DFT results

## hexagonal Zr4In3 [P6/mmm]
WC results
density of states within about 0.2 eV of the Fermi level: 0.409 states/eV per atom

## trigonal Ga4AsSb3 [P3m1]
PET-OMat-S (machine-learned potential) results
formation energy: -0.16 eV/atom

## trigonal Pt2PdAu3 [P-3m1]
HSE12 results
calculated band gap: 0.00 eV

## orthorhombic ScSbO4 [Cmmm]
DFT-PBEsol results
formation energy: -2.45 eV/atom

## hexagonal Zr4AgSnC2 [P-6m2]
DFT (LDA) results
density of states within about 0.2 eV of the Fermi level: 0.607 states/eV per atom

## MgLaNO [Pmc21]
DFT-PBEsol results
lowest optical phonon at the zone centre (negative if imaginary): 87.65 cm⁻¹

## MoP [P-6m2]
HSE03 results
calculated band gap: 0.00 eV
lab value: band gap = 0 eV (a metal, no gap)

## orthorhombic InAl3P3As [Pmm2], (001)-plane biaxial strain: -0.75%
DFT (r2SCAN) results
remark: without LO-TO splitting
highest zone-center phonon frequency: 455 cm-1

## trigonal CaInFeF6 [P3m1]
hybrid DFT (HSE06) results
remark: doubtful: two programs disagree under PBEsol
mean distance from the Ca site to its 12 nearest neighbours: 3.024 Å

## rhombohedral Pb4ZnS5 [R-3m]
DFT (r2SCAN) results
volume: 24.3 Å³/atom

## rhombohedral YCd2AsO6 [R3]
GAM results
mean electronic relative permittivity: 4.452
long-wavelength refractive index (mean over directions): 2.110
birefringence (extraordinary less ordinary index): -0.055

## hexagonal W2Se3Te [P-6m2]
r2SCAN+D3(BJ) results
bulk modulus: 51 GPa

## tetragonal MgCo2P2 [I4/mmm]
DFT-PBEsol results
lowest optical phonon at the zone centre (negative if imaginary): 182.4 cm⁻¹

## trigonal Cs2Mg2Si2O7 [P-31m]
hybrid DFT (HSE06) results
remark: without LO-TO splitting
highest zone-center phonon frequency: 869 cm-1

## tetragonal MgPt2In [P4/mmm]
hybrid DFT (HSE06) results
density of states within about 0.2 eV of the Fermi level: 0.221 states/eV per atom
shear modulus (Hill average): 64.62 GPa
Young's modulus (Hill average): 169.9 GPa
elastic constant C11: 213.3 GPa
elastic constant C12: 110.3 GPa
elastic constant C13: 126.0 GPa

## Al2PSb [R-3m]
DFT-PBEsol results
remark: without LO-TO splitting
highest zone-center phonon frequency: 308 cm-1

## cubic Cs2RbIrCl6 [Fm-3m]
HSE12 results
calculated band gap: 4.13 eV

## orthorhombic Ba2Mg2CuAg [Imma]
rVV10 results
remark: doubtful: it includes the strain energy of another functional's geometry
energy of mixing from BaMgCu and BaMgAg in the P4/nmm structure: 4.608 meV/atom

## Ge2AlTaO6 [R-3m]
AM05 results
hole mass (harmonic mean over directions): 0.658 m_e

## cubic CoMn [Pm-3m]
vdW-DF results
net magnetic moment: 2.03 μB/atom

## orthorhombic CsAuMnTe2 [Cmme], cell parameters taken from CsAuHgTe2
r2SCAN+rVV10 results
largest spin moment on one atom: 4.550 μB

## NiCoSi2 [P21]
DFT (r2SCAN) results
density: 6.706 g/cm³
mean distance to the nearest neighbour: 2.312 Å
lattice constant a: 4.410 Å
lattice constant b: 4.416 Å
lattice constant c: 4.420 Å
β of the conventional cell: 90.25 °

## SrZnSi [P63/mmc]
BEEF-vdW results
lowest optical phonon at the zone centre (negative if imaginary): 87.79 cm⁻¹

## trigonal ZrSnSe2Te2 [P3m1]
vdW-DF2 results
density of states within about 0.2 eV of the Fermi level: 0.322 states/eV per atom